With optB88-vdW, we obtain for CdI2-type SiS2 [P-3m1] (+1% uniaxial strain along [11-20]) a volume per atom of 18.6 Å^3/atom. In experiments on unstrained SiS2 (I-42d), the volume is 21.34 Å³/atom (diffraction).
Calculations on Sc2SbAsO6 [R3m] (+1.6% biaxial strain in the (10-10) plane) with r²SCAN yield an energy relative to the unstrained structure of 3.007 meV/atom and a mean biaxial stress (tension positive) of 2.030 GPa.
Calculations on YAgTe2 [P212121] with vdW-DF2 yield a hole conductivity effective mass (directional harmonic mean) of 0.485 m₀.
With HSE06, we obtain for orthorhombic PdGe$_{2}$ [Pnnm] an electronic density of states near the Fermi level (within about 0.2 eV) of 0.293 states/eV per atom.
With PET-OMAD-S (machine-learned potential), we obtain for SrPtSb [P63/mmc] a volume per atom of 26.4 Å^3/atom.
With MACE-MPA-0 (machine-learned potential), we obtain for rhombohedral Mg$_{5}$S$_{4}$Te [R3m] a lowest optical phonon frequency at Γ (imaginary shown as negative) of 32.08 cm-1.
Calculations on tetragonal TiPd$_{2}$Sb [P4/mmm] with PET-OMAD-S (machine-learned potential) yield a stiffness matrix element C44 of 43.91 GPa, a ν$_{VRH}$ of 0.378, a polycrystalline longitudinal sound velocity of 4.617 km s⁻¹, a transverse sound velocity v$_{t}$ of the polycrystalline aggregate of 2.045 km s⁻¹ and a Debye characteristic temperature from elastic data of 271.0 K.
With HSE06, we obtain for rhombohedral In$_{3}$AlSb$_{4}$ [R3m] a theoretical band gap E$_{g}$ of 0.68 eV.